{"compound": "orthorhombic ordered Ge0.4Si0.6", "space_group": "Imma", "system": "Ga_Si center (site 1 of 3), 8.33% Ga doping", "method": "HSE06 hybrid DFT", "calculated widest DOS gap near the Fermi level EF [eV]": 0.616, "calculated gap between the highest occupied and lowest unoccupied levels [eV]": 0.000}
{"compound": "cubic NbCoSi", "space_group": "F-43m", "system": "Fe_Co center, on 1 of 16 sublattice sites", "method": "HSE06 hybrid DFT", "remark": "doubtful: the run may have ended in a false, metastable or unconverged electronic or spin state", "calculated widest DOS gap near the Fermi level EF [eV]": 1.313, "M_tot per cell [μB]": 0.263, "highest spin magnetic moment among all atomic sites [μB]": 0.022}
{"compound": "trirutile MgBi2O6", "method": "HSE06 hybrid DFT", "calculated widest DOS gap near the Fermi level EF [eV]": 1.044, "calculated gap between the highest occupied and lowest unoccupied levels [eV]": 1.044, "observed": "optical gap = 1.8 eV (at an unstated temperature, on a degenerate n-type polycrystal)"}
{"compound": "orthorhombic WSeTe", "space_group": "Pmmn", "system": "v_Te (q = 0) center, 24 atoms/cell", "method": "rVV10", "calculated widest DOS gap near the Fermi level EF [eV]": 0.410, "calculated gap between the highest occupied and lowest unoccupied levels [eV]": 0.410}